Simulation summary

MnTi3Se8 (R-3m) | r²SCAN+rVV10 | ρ 5.13 g/cm^3 | energy relative to competing phases 26 meV atom⁻¹ | energy of cohesion 4.44 eV atom⁻¹ | electronic DOS g(EF) 0.18 per eV per atom
Ba3 O7 Sr4 (Immm) | r²SCAN+rVV10 | magnetic moment per atom 0.0 μB per atom
(102) Cu1 Pr1 Sb2 surface (P4/nmm) | RPBE (remark: on (102), nearest to Pr and Sb) | Ea(H2(g) dissociative adsorption, RPBE) 0.81 eV | DFT-RPBE transition state energy for dissociative chemisorption of H2 0.81 eV | dissociative chemisorption energy of H2 with fragments on neighbouring sites at the RPBE level 0.59 eV
Sr2PdAl2 (C2/c) | DFT-r2SCAN | ρ 4.12 g/cm^3 | energy relative to competing phases 36 meV atom⁻¹ | energy of cohesion 3.47 eV atom⁻¹ | electronic DOS g(EF) 0.48 per eV per atom
Co4 Ga13 (C2/m) | RPBE (remark: +0.27 eV on another face) | RPBE ΔE_ads(*N) 0.54 eV
O5 Pb2 Te1 (C2/c) | DFT-HSE06 | calculated minimum direct energy gap 3.65 eV
Ga1 Na1 Te2 (I4/mcm) | DFT-r2SCAN | magnetic moment per atom 0.0 μB per atom
Cr1 Dy1 Se3 (Pnma) | r²SCAN+rVV10 | bulk modulus K 72 GPa
Mg4Al (Immm) | r²SCAN+rVV10 | bulk modulus K 46 GPa
CaNiTeO6 (P312), (0001) surface, against: GaAs | r²SCAN+U | semilocal ionization energy 5.05 eV | electron affinity at the semilocal level 3.13 eV
NdTa3O9 (P21/m), (10-2) surface | DFT-r2SCAN (remark: 4f levels left out) | valence band maximum below the vacuum level 7.0 eV
La2 O5 Re1 (I4/m) | DFT-PBEsol | cell volume per atom 15 Å3/atom
(114) Al2 Mn5 Si1 surface (I4/mmm) | RPBE | RPBE ΔE_ads(*H) -0.71 eV | RPBE ΔE_ads(*N) -0.72 eV | RPBE adsorption energy of H relative to that of N 0.012 eV
Al5 Mg3 Sr4 (P63/mmc) | r²SCAN+rVV10 | magnetic moment per atom 0.0 μB per atom
(131) B6 Mn5 surface (Cmmm) | DFT-r2SCAN (remark: on (131), O next to Mn, H to B and Mn) | r²SCAN barrier height Eb for dissociative chemisorption of gaseous H2O 0.29 eV | energy of dissociatively adsorbed H2O with adjacent fragments, using the r²SCAN functional -0.51 eV
F48 Ga7 Pd1 Rh8 (R-3) | DFT-r2SCAN (remark: the magnetic order is undecided) | magnetic moment per atom 0.0 μB per atom
(010) Fe1 Ir1 O6 Sr2 surface (P-1) | DFT-r2SCAN | surface energy 1.3 J m⁻²
AcSBr (P21/c) | r²SCAN+rVV10 | magnetic moment per atom 0.0 μB per atom
Co1 In1 Sc2 (P4/mmm) | DFT-r2SCAN | bulk modulus K 85 GPa
Mo4 O11 Y4 (Pbam) | r²SCAN+rVV10 | cell volume per atom 12 Å3/atom [measured: volume = 12.54 Å³/atom (293 K, diffraction)]
BeGeSb2 (I-42d), interstitial Ag | a hydrogen-like model (on r²SCAN+rVV10's band mass) (remark: a hydrogen-like estimate) | donor level below the CBM 0.02 eV | ionisation energy of the defect's deepest level with respect to the closer band edge 0.02 eV
In3 Pd4 Sr2 (Cmce) | DFT-r2SCAN | shear modulus 23 GPa | modulus of elasticity 63 GPa
(410) Ca1 Pt4 Si2 surface (Pnma) | DFT-r2SCAN | workfunction 4.2 eV
Cr3Ir7 (C2/m) | DFT-r2SCAN | transport spin polarisation Pt (negative for minority spin) 0.00 % | smallest unscreened plasma frequency for any polarisation direction 2.86 eV | maximum plasma frequency over all directions 4.50 eV | ρλ product 12.9 10⁻¹⁶ Ω m² | minimum ρλ over the transport axes 9.8 10⁻¹⁶ Ω m² | ρλ along the worst axis 23.3 10⁻¹⁶ Ω m²
B20 CoSi (P213) | RPBE (remark: −0.47 eV on another face) | RPBE ΔE_ads(*O) -0.04 eV
Ac3 O6 Tl1 (Cmc21), point defect V(O)⁰ | DFT-r2SCAN | change in total cell magnetization due to one vacancy 0.00 μB
As4 Cd1 Ge1 In2 (I-42m) | DFT-r2SCAN | formation enthalpy -0.3 eV atom⁻¹
Be1 Cu2 Ge1 S4 (I-4) | DFT-r2SCAN | calculated band gap Eg 1.3 eV
Sc2SnO (Pnma) | DFT-r2SCAN | elongation of the equilibrium crystal shape 1.19 | flatness of the Wulff polyhedron 1.16 | fractional area of the dominant set of symmetry-equivalent faces on the Wulff polyhedron 59 % | Wulff-shape surface energy Σγ_hkl A_hkl/ΣA_hkl 0.881 J m⁻² | ΔEf (5 nm particle) -1.794 eV atom⁻¹ | particle sphericity from the Wulff construction 0.87
ZrMoMn (Imma) | DFT-r2SCAN | ρ 7.91 g/cm^3 | energy relative to competing phases 41 meV atom⁻¹ | energy of cohesion 4.96 eV atom⁻¹ | electronic DOS g(EF) 0.69 per eV per atom
(110) ordered Mg0.75Hg0.25Te surface (P-43m), against: ZnTe | r²SCAN+rVV10 | semilocal ionization energy 5.88 eV | electron affinity at the semilocal level 4.32 eV
SrCaSn (Pnma) | HSE06+D3 | calculated minimum direct energy gap 0.55 eV | calculated Eg (with SOC) 0.51 eV | ρ 4.14 g/cm^3 | energy relative to competing phases -35 meV atom⁻¹